Calculated properties

Formula	Symmetry	Theory	Average volume per atom [Å³/atom]	experiment
BiCsSn	Cmc2₁	r2SCAN meta-GGA	44.1	-
KLuMo₂O₈	Pbcn	r2SCAN meta-GGA	15.2	volume 14.95 Å³/atom (100 K, diffraction)
(As2)(S6)2(As4O6)2	R-3m	HSE06+D3	20.4	-
La4Sn5Ge2	P2/m	r2SCAN meta-GGA	28.5	-
KInAs4	Pnma	r2SCAN meta-GGA	28.1	-
PaS	Fm3̄m	r2SCAN meta-GGA	21.0	-
AlBaBiO₆Sr	F4̄3m	r2SCAN meta-GGA	13.0	-
COS	R3m	HSE06+D3	21.6	-
Ag₄AuCu₃Li₁₆Sb₈	P4̄m2	r2SCAN+rVV10	16.9	-
NiO2	Fd-3m	r2SCANh	9.8	-
BaBeBr₂I₄K₂	Cmc2₁	r2SCAN meta-GGA	41.1	-
CaO₈ThV₂	C2/c	r2SCAN+U	14.2	-
ZnGe5As2	P-4m2	HSE06 hybrid DFT	22.9	-
Hf₂MoO₆	P1̄	r2SCAN+U	11.2	-
ScSe2	Pnma	r2SCAN meta-GGA	25.2	-
B₃O₁₂Ta₂V	I4₁/amd	r2SCAN meta-GGA	8.6	-